{"compound": "Y2Cr2O3S3", "space_group": "P-4m2", "method": "CHGNet 0.3.0 (machine-learned potential)", "mean atomic volume [Å³ per atom]": 17.4}
{"compound": "GeSnO3", "space_group": "Amm2", "method": "PBEsol", "mean atomic volume [Å³ per atom]": 13.2}
{"compound": "ordered W0.25Mo0.75", "space_group": "P2/m", "method": "LDA", "mean atomic volume [Å³ per atom]": 15.2}
{"compound": "GaAl2P3", "space_group": "P3m1", "method": "PBEsol", "mean atomic volume [Å³ per atom]": 20.3}
{"compound": "SnSi5", "space_group": "C2/m", "method": "PET-MAD-S 1.6 (machine-learned potential)", "mean atomic volume [Å³ per atom]": 22.3}
{"compound": "Sr6CN2Te", "space_group": "P4/mmm", "method": "PBEsol", "mean atomic volume [Å³ per atom]": 25.3}
{"compound": "LaLuO3 (lanthanum lutetium oxide)", "space_group": "P6_3/mmc", "method": "r²SCAN+rVV10", "mean atomic volume [Å³ per atom]": 16.1}
{"compound": "Ti2CN", "space_group": "R-3m", "system": "biaxially strained by -1% in the (0001) plane", "method": "GFN1-xTB (tight binding)", "mean atomic volume [Å³ per atom]": 9.4}
{"compound": "FeCo2Te4", "space_group": "C2/m", "method": "MACE-MPA-0 (machine-learned potential)", "mean atomic volume [Å³ per atom]": 20.2}
{"compound": "ordered Sn0.375Ge0.625", "space_group": "Pmm2", "method": "PBEsol", "mean atomic volume [Å³ per atom]": 27.1}
{"compound": "O3-sodium cobalt oxide", "system": "+2.4% [1-100] uniaxial strain", "method": "PBEsol", "mean atomic volume [Å³ per atom]": 9.4}
{"compound": "M'-gadolinium orthotantalate", "system": "biaxially strained by +4.5% in the (100) plane", "observed": "unstrained GdTaO4 (P2/c): volume = 12.61 Å³/atom (diffraction)", "method": "SevenNet-l3i5 (machine-learned potential)", "mean atomic volume [Å³ per atom]": 13.7}